Simulation summary

SrTaCl7 (space group P21/m) by r2SCAN → mean distance from the Cl site to its first shell of neighbours 2.464 Å
Zr2Ta2C3 (space group C2/m, monoclinic), sheared by +4.5% between the [001] and [010] axes by r2SCAN → density of states within about 0.2 eV of the Fermi level 0.283 states/eV per atom, energy relative to the unstrained cell 14.33 meV/atom, shear stress 7.425 GPa
tetragonal YNbO4 (space group I41/a), +2% biaxial strain in the (001) plane by PBEsol → mean electron mass 2.04 electron masses
Pb2ZnOsO6 (space group I4/m, tetragonal) by r2SCAN → volume 13 Å³ per atom
CaNbVO6 (space group Cm, monoclinic), sheared by +1.5% between the [010] and [100] axes by WC → computed smallest direct gap 2.610 eV
TlPbBr3 (space group R-3c, rhombohedral) by r2SCAN → computed smallest direct gap 2.738 eV
SbGaO2Se (space group P4mm) by MACE-MPA-0 (machine-learned potential) → lowest optical phonon at the zone centre (negative if imaginary) 57.77 cm⁻¹
NaYbO2 (space group R-3m, rhombohedral) by HSE06 (remark: doubtful) → hole mass (harmonic mean over directions) 0.954 m_e
Ge2TiSiO8 (space group Pmmm) by r2SCAN → bulk modulus 259 GPa
LiNbO3-type ZnGeO3 (space group R3c), at 4.5 GPa by r2SCAN → mean electron mass 0.26 electron masses
PtNi8 (space group I4/mmm, tetragonal), NM calculation by r2SCAN+rVV10 → density of states within about 0.4 eV of the Fermi level 2.131 states/eV per atom, energy relative to the ferromagnetic start 122.3 meV per Ni atom
MnCo2Ge (space group Fm-3m, cubic), -3% (001) biaxial strain by PBEsol → net moment 1.2 μB per atom [lab value: unstrained MnCo2Ge (Fm-3m): saturation moment per atom 1.232 μB]
Nb2Ru7Co (space group P3m1, trigonal) by r2SCAN → volume 14 Å³ per atom
C2H8CdI2N4S2 (space group P2_1/c, monoclinic) by PBEsol (remark: doubtful: it includes the strain energy of another functional's geometry) → energy of formation -0.4 eV per atom
BaGdGe2 (space group Cmcm, orthorhombic) by PBEsol → density of states within about 0.2 eV of the Fermi level 0.681 states/eV per atom, spin polarisation near the Fermi level 4.79 %, largest spin moment on one atom 7.036 μB
Cu2InGaTe4 (space group I-42m) by r2SCAN → volume 29 Å³ per atom
ordered Mg0.625Cd0.375 (space group Cmmm, orthorhombic), in the Mg5Ag3 lattice by r2SCAN → mean distance to the nearest neighbour 2.864 Å, mean distance from the Cd site to its first shell of neighbours 3.044 Å
Pb2MgSeTe2 (space group I4/mmm) by OFR2 (remark: doubtful: it includes the strain energy of another functional's geometry) → energy of formation -0.6 eV per atom
Pb7SnSe8 (space group Fm-3m, cubic), +1% (001) biaxial strain by PBEsol → energy relative to the unstrained cell 2.445 meV/atom, mean in-plane stress, positive in tension 1.398 GPa
Nb4Co3Ni3Cu2 (space group Pm, monoclinic) by r2SCAN+SOC → density of states within about 0.4 eV of the Fermi level 1.177 states/eV per atom
HfZrTaSe6 (space group P3m1, trigonal) by rev-vdW-DF2 → density of states within about 0.2 eV of the Fermi level 0.334 states/eV per atom
UCuSn (space group P6_3/mmc, hexagonal), ε_biax = +3% in the (0001) plane, all other strains zero by AM05 → net moment 0.9 μB per atom
Zr2Ti4TaMoGe4 (space group I4mm, tetragonal) by PET-OMAD-S (machine-learned potential) → energy of formation -0.6 eV per atom
FeMn3Pd3 (space group P1, triclinic) by r2SCAN → net moment 0.0 μB per atom